DFT results

Calculations on MoVAuC$_{2}$ (Pnnm) with GGA-PBE yield an atomic volume of 11.6 Å³ per atom. Calculations on wurtzite CdS (P63mc) with SevenNet-l3i5 (machine-learned potential) yield an atomic volume of 26.2 Å³ per atom. As measured, it has a volume of 25.12 Å³/atom (diffraction). Calculations on Cd$_{4}$Zn$_{2}$SeTe$_{5}$ (Pmm2) ((010)-plane biaxial strain: +1.6%) with SevenNet-0+D3(BJ) (machine-learned potential) yield an atomic volume of 31.8 Å³ per atom. Calculations on Al$_{4}$Co$_{15}$ (P4/mmm) ((001)-plane biaxial strain: -1%) with GGA-PBEsol yield an atomic volume of 11.2 Å³ per atom. Calculations on glaserite NaK$_{3}$S$_{2}$O$_{8}$ with optB88-vdW yield an atomic volume of 14.4 Å³ per atom. When it is measured, the volume is 14.59 Å³/atom (diffraction). Calculations on ZnPt$_{3}$O$_{6}$ (Cmmm) with r²SCAN yield an atomic volume of 11.3 Å³ per atom. Calculations on GeSi$_{2}$ (C2/m) ((001)-plane biaxial strain: -3%) with PET-MAD-S 1.6 (machine-learned potential) yield an atomic volume of 20.1 Å³ per atom. With GFN1-xTB (tight binding), we obtain for Co3NiSi8 (Cmmm) an atomic volume of 13.9 Å³ per atom. With PET-OMat-S (machine-learned potential), we obtain for SbFeO3 (R3c) (+1% biaxial strain in the (0001) plane) an atomic volume of 14.0 Å³ per atom. Calculations on anti-CdI2-type Ti$_{2}$O (6 GPa) with GGA-PBEsol yield an atomic volume of 11.6 Å³ per atom. Calculations on Pb$_{2}$SnS$_{3}$ (I4/mmm) (+0.75% uniaxial strain parallel to [001]) with AM05+SOC yield an atomic volume of 25.2 Å³ per atom. Calculations on O3-type CrNaS$_{2}$ ((0001)-plane biaxial strain: -3%) with r²SCAN yield an atomic volume of 17.2 Å³ per atom. In the lab, unstrained CrNaS2 (R-3m) shows a volume of 17.77 Å³/atom (300 K, diffraction). With SCAN, we obtain for SiPb (I$\bar{4}$m2) an atomic volume of 23.7 Å³ per atom. With MACE-MPA-0 (machine-learned potential), we obtain for NbZrHf$_{2}$O$_{8}$ (Amm2) an atomic volume of 11.3 Å³ per atom. With GGA-PBE, we obtain for SnTiBa$_{2}$O$_{6}$ (P4/mmm) ((100)-plane biaxial strain: -1.6%) an atomic volume of 13.5 Å³ per atom. Calculations on hexagonal WSi2 (P6222) with optB88-vdW yield an atomic volume of 13.8 Å³ per atom. In experiments on WSi2 (I4/mmm), the volume is 13.48 Å³/atom (diffraction).